Within PBE+D3(BJ), tetragonal SiS2 [I-42d] (-0.75% biaxial strain in the (001) plane) is found to have a volume of 20.8 Å³/atom. In experiments on unstrained SiS2 (I-42d), the volume is 21.34 Å³/atom (diffraction).

trigonal Mg5HgS3Te3 [No. 156] was studied in DFT (PBEsol) (remark: doubtful: the gap is so narrow that the bands may be inverted), where its hole mass (harmonic mean over directions) equals 0.425 m_e.

Within DFT (PBEsol), tetragonal BaSrZrSnO6 [No. 131] is found to have an energy of formation of -2.85 eV/atom.

Within PBEsol0, trigonal ordered Ge0.25Si0.75 [No. 156] is found to have a theoretical band gap of 1.53 eV.

monoclinic Cd2MnZnTe4 (cadmium manganese zinc telluride) [No. 8] (+3% axial strain in the [100] direction) was studied in DFT (PBEsol), where its net moment equals 0.62 μB/atom.

Within r2SCAN+D4, orthorhombic SrMgO2 (strontium magnesium oxide) [No. 62] (remark: doubtful) is found to have a hole mass (harmonic mean over directions) of 1.746 m_e.

Within DFT (PBEsol), monoclinic InAlO3 (indium aluminum oxide) [No. 8] (under biaxial strain of -3% in the (001) plane) is found to have a theoretical smallest direct gap of 1.952 eV.

Within DFT-LDA, orthorhombic In6PAs3Sb2 [No. 25] is found to have an energy of formation of -0.14 eV/atom.

Within DFT (PBEsol), monoclinic ordered In0.25Ga0.25Al0.5P [No. 8] (under biaxial strain of -1.5% in the (001) plane) is found to have a longest distance from Ga to its first shell of neighbours of 2.380 Å and a strain normal to the (001) plane of 1.289 %.

Within SevenNet-l3i5 (machine-learned potential), tetragonal Co2Pt3Si10 (cobalt platinum silicide) [No. 139] is found to have a bulk modulus of 151 GPa.

trigonal ordered In0.5Ga0.5P [No. 156] (-3% axial strain in the [1-100] direction) was studied in PET-MAD-S 1.6 (machine-learned potential), where its energy relative to the unstrained cell equals 6.683 meV/atom and its uniaxial stress, positive in tension equals -3.085 GPa.

Within r2SCAN meta-GGA, monoclinic Ag-Cu-Sn compound Ag3Cu3Sn2 [No. 6] (under biaxial strain of +1.6% in the (001) plane) is found to have a longest distance from Cu to its first shell of neighbours of 3.305 Å and a strain normal to the (001) plane of -2.662 %.

Within SevenNet-0 (machine-learned potential), monoclinic ordered Ga0.5Al0.5NO4 [No. 5] (+1.6% (001) biaxial strain, out-of-plane dimension fixed) is found to have an energy relative to the unstrained cell of 1.134 meV/atom and a mean in-plane stress, positive in tension of 0.978 GPa.

Within DFT (PBEsol), monoclinic HfTi2Ni2Si3 (hafnium titanium nickel silicide) [No. 6] is found to have a volume of 14.1 Å³/atom.

monoclinic HfSnGe4Si2O16 [No. 12] was studied in DFT (PBEsol), where its lattice constant a equals 8.876 Å, its lattice constant b equals 5.833 Å, its lattice constant c equals 10.01 Å, its density equals 6.412 g/cm³, its mean distance to the nearest neighbour equals 1.868 Å and its β of the conventional cell equals 115.9 °.

Within DFT (PBEsol), tetragonal Cu2MnSiTe4 [No. 121] (P = 4 GPa) is found to have a density of states within about 0.2 eV of the Fermi level of 0.193 states/eV per atom, a spin polarisation near the Fermi level of -0.77 % and a largest spin moment on one atom of 3.905 μB.